Simulation summary

[DFT (r2SCAN)] Pb3Si3N8 [P-6]: elastic constant C33 = 305.7 GPa, elastic constant C44 = 42.73 GPa, Poisson's ratio (Hill average) = 0.278, longitudinal speed of sound in a polycrystal = 5.045 km/s, transverse speed of sound in a polycrystal = 2.799 km/s, elastic Debye temperature = 386.9 K
[MACE-MPA-0 (machine-learned potential)] Nb4WCr3N4 [Amm2], uniaxial [100] strain of -0.5%: volume = 11.6 Å³/atom
[MS-B86bl] W5Mn3 [I4/mmm], using the Fe5Mn3 cell parameters: density of states within about 0.2 eV of the Fermi level = 0.707 states/eV per atom
[PET-OMAD-S (machine-learned potential)] SrIn [Pm-3m]: bulk modulus = 31 GPa
[DFT (PBEsol)] CoAu2SnIn [P3m1], FM ordering: density of states within about 0.4 eV of the Fermi level = 0.673 states/eV per atom, spin polarisation near the Fermi level = -44.06 %, largest spin moment on one atom = 0.902 μB
[GAM] Zn3S2Te [P6_3mc] (remark: doubtful: it includes the strain energy of another functional's geometry): energy of formation = -0.46 eV/atom
[DFT (r2SCAN)] Cr6C5 [C2/m]: lowest optical phonon at the zone centre (negative if imaginary) = 142.2 cm⁻¹
[MS-PBEl] Sc6IrCo5 [Cmmm], uniaxial [001] strain of +4.5%: net moment = 0.13 μB/atom
[DFT (LDA)] tetrataenite (NiFe): density of states within about 0.2 eV of the Fermi level = 0.734 states/eV per atom, mean Fermi velocity = 3.932 10⁵ m/s, spin polarisation near the Fermi level = -5.43 %, largest spin moment on one atom = 2.324 μB; vs observed: Fe0.5Ni0.5 (alloy, Fm-3m): ordered moment = 2.54 μB (single crystal, for Fe, 300 K, disordered, neutron scattering)
[TASK] GaNbO4 [P2/c]: mean electron mass = 1.13 m_e
[MACE-MPA-0 (machine-learned potential)] Ag2YGaGeO6 [C2]: energy of formation = -1.77 eV/atom
[DFT (r2SCAN)] IrPTe [Pmn2_1]: bulk modulus = 159 GPa
[DFT (PBEsol)] ScTiPd [P-62m], on the lattice of ScTiNi: density of states within about 0.2 eV of the Fermi level = 0.803 states/eV per atom
[DFT (PBEsol)] Fe2Pd5 [C2/c]: shortest distance from Pd to its first shell of neighbours = 2.604 Å, longest distance from Pd to its first shell of neighbours = 2.923 Å
[DFT (PBEsol)] Hf2NiAl3 [R-3m]: energy of formation = -0.54 eV/atom
[hybrid DFT (HSE06)] stannite-type CuMn2InSe4 [I-42m]: lattice constant a = 5.865 Å, lattice constant c = 11.78 Å, density = 4.951 g/cm³, mean distance to the nearest neighbour = 2.504 Å; vs observed: a = 5.811, c = 11.574 Å (powder X-ray diffraction)